Simulation summary

According to optB88-vdW, TlCdInCl6 (space group P312) (remark: doubtful: it relaxed to a cell whose proportions differ from the given one's by over 8%) has a mean atomic volume of 29.5 Å^3/atom.
At the rMGGAC level, cubic Mn2FeSi (space group F-43m) (remark: not the ground state; doubtful) shows a net magnetization of 0.43 μ_B/atom.
According to r2SCAN+D3(BJ), rhombohedral CaBi2ZrO6 (space group R3) (under 1.5 GPa) (remark: without LO-TO splitting) has an ω_max(Γ) of 659 cm⁻¹.
According to DFT-LDA, rhombohedral NbW3S8 (space group R-3m) has a DOS near EF (about ±0.4 eV) of 0.387 states/eV per atom.
At the DSH level, cubic Li2O (space group Fm-3m) (+4.5% strain along [001], no Poisson relaxation) shows a calculated minimum direct energy gap of 8.903 eV.
At the r2SCAN meta-GGA level, hexagonal SrLa (space group P-6m2) shows a DOS near EF (about ±0.2 eV) of 1.679 states/eV per atom, an average band velocity magnitude at EF of 2.314 10⁵ m/s, an orientationally averaged unscreened plasma frequency of 2.496 eV, a ħω_p,ab of 2.097 eV, a Drude ħω_p (c-axis component) of 3.147 eV and a (ρλ)_avg over directions of 20.18 10⁻¹⁶ Ω m².
According to DFT (PBEsol), monoclinic Ca6Te2S3Se (space group C2) has a ΔEf of -1.96 eV per atom.
According to r2SCAN meta-GGA, Re3Ru5 (space group P-6m2) has a room-temperature resistivity of 11.2 μΩ cm.
At the r2SCAN+rVV10 level, triclinic TaV2Ru3Co3Pt3 (space group P-1) shows a DOS near EF (about ±0.4 eV) of 0.695 states/eV per atom and a ΔE_mix vs. Pmmm VRuCoPt and Pmmm TaRuCoPt of 12.31 meV/atom.
According to DFT (PBEsol), cubic SnGe5N8 (space group F-43m) ((001) in-plane biaxial strain of +0.8%) has a lowest q = 0 optical phonon frequency ν_opt (minus sign if imaginary) of 142.7 cm⁻¹, an orientation-averaged phonon thermal conductivity at 300 K of 28.83 W/mK, a κph(300 K) perpendicular to the c axis of 27.82 W/mK and an isotropic average of the lattice thermal conductivity tensor at 300 K in the absence of isotopic disorder of 30.21 W/mK.
According to DFT-LDA, cubic CeAu2Cd (space group Fm-3m) (remark: doubtful: it includes the strain energy of another functional's geometry) has a ΔEf of -0.51 eV per atom.
According to SevenNet-0 (machine-learned potential), rhombohedral In5NP4 (space group R3m) has a lowest q = 0 optical phonon frequency ν_opt (minus sign if imaginary) of 35.12 cm⁻¹.
According to DFT-LDA, rhombohedral Al5P2As2Sb (space group R3m) has a ΔEf of -0.41 eV per atom.
At the r2SCAN meta-GGA level, BeZn3S2Se2 (space group Cmm2) (+0.5% biaxial strain in the (001) plane) shows a strain energy Es of 0.315 meV/atom and a mean biaxial stress (tension positive) of 0.509 GPa.
At the vdW-DF3-opt1 level, Pd5Ge (space group C2/m) (remark: doubtful: it includes the strain energy of another functional's geometry) shows a ΔEf of -0.28 eV per atom.
According to r2SCAN meta-GGA, tetragonal PbTiO3 (space group P4mm) ((100) in-plane biaxial strain of +2%) (remark: doubtful: two programs disagree under PBEsol) has a lattice parameter c of 4.576 Å. When unstrained PbTiO3 (tetragonal perovskite, P4mm) is measured, a = 3.903, c = 4.152 Å.
According to r2SCAN meta-GGA, TbMn2B2 (space group I4/mmm) (remark: not the ground state) has a net magnetization of 2.02 μ_B/atom.
According to DFT (PBEsol), ScPd2Ga (space group P4/mmm) has a (ρλ)_avg over directions of 10.67 10⁻¹⁶ Ω m², an ab-plane ρ × λ of 10.51 10⁻¹⁶ Ω m², a c-axis resistivity scaling figure of merit (ρ0λ) of 11.01 10⁻¹⁶ Ω m², a Hill-averaged Poisson ratio of 0.384, a longitudinal wave speed cL in a polycrystal of 4.683 km s⁻¹ and a transverse acoustic velocity vT in polycrystalline form of 2.036 km s⁻¹.
At the HSE06 hybrid DFT level, tetragonal AgCdHgGaTe4 (space group I-4) shows a hole effective mass (harmonic mean over directions) of 0.196 m0 and a ΔE_mix vs. I-42m AgCd2GaTe4 and I-42m AgHg2GaTe4 of 0.861 meV/atom.
According to r2SCAN meta-GGA, monoclinic In4Al3P6Bi (space group Cm) has a mean bond length between the Bi site and its 4 nearest neighbours of 2.749 Å.
At the GFN1-xTB (tight binding) level, orthorhombic SiGe (space group Imm2) shows a mean atomic volume of 23.2 Å^3/atom.
At the r2SCAN meta-GGA level, tetragonal TaNi6Cd (space group P4/mmm) shows a room-temperature resistivity of 18.7 μΩ cm.
At the HISS level, PtZnSi4N4 (space group P42/mcm) (remark: without LO-TO splitting) shows an ω_max(Γ) of 1428 cm⁻¹.
At the PBE0 level, monoclinic InGaS2 (space group C2/c) shows a calculated band gap of 1.47 eV.
According to DFT (PBEsol), tetragonal SnSi2Ge3 (space group I-4m2) has a mean atomic volume of 23.5 Å^3/atom.
According to rVV10, cubic MnGa4 (space group Im-3m) (+2% (111) biaxial strain, out-of-plane dimension fixed) has a DOS near EF (about ±0.4 eV) of 0.419 states/eV per atom and a maximum local spin moment of 1.200 μB. When MnGa4 (Im-3m) is measured, the ordered moment is 0.8 μB (for Mn, at 1.5 K, by neutron powder diffraction, on a polycrystal).
According to optPBE-vdW, hexagonal Ca2PtAuP2 (space group P-6m2) ((001) in-plane biaxial strain of +3%) has a DOS near EF (about ±0.2 eV) of 0.297 states/eV per atom, a strain energy Es of 11.79 meV/atom and a mean biaxial stress (tension positive) of 3.082 GPa.
According to r2SCAN meta-GGA, trigonal Ti2RhAl3 (space group P3m1) has a crystal density of 4.882 g/cm3, an average nearest-neighbour interatomic distance of 2.677 Å, a length of lattice vector a of 2.898 Å, a lattice parameter c of 13.08 Å and a mean bond length between the Rh site and its 12 nearest neighbours of 2.725 Å.
At the DFT (PBEsol) level, tetragonal ZrTiGe (space group I4/mmm) shows a lowest q = 0 optical phonon frequency ν_opt (minus sign if imaginary) of 115.6 cm⁻¹, a phonon-limited basal-plane resistivity at 300 K of 33.10 μΩ cm, a c-axis ρe-ph at 300 K of 42.63 μΩ cm, an electron-phonon mass enhancement parameter λ of 0.455 and an electron mean free path at 300 K of 3.705 nm.
According to DD-r2SCANH, tetragonal BaS2 (space group I4/mcm) has a calculated minimum direct energy gap of 3.174 eV.
At the HSE06 hybrid DFT level, orthorhombic GeFBr (space group Pmn21) shows a calculated minimum direct energy gap of 4.136 eV.
At the r2SCAN meta-GGA level, cubic KBaHf2O6 (space group Fm-3m) (remark: doubtful) shows a ΔEf of -3.17 eV per atom.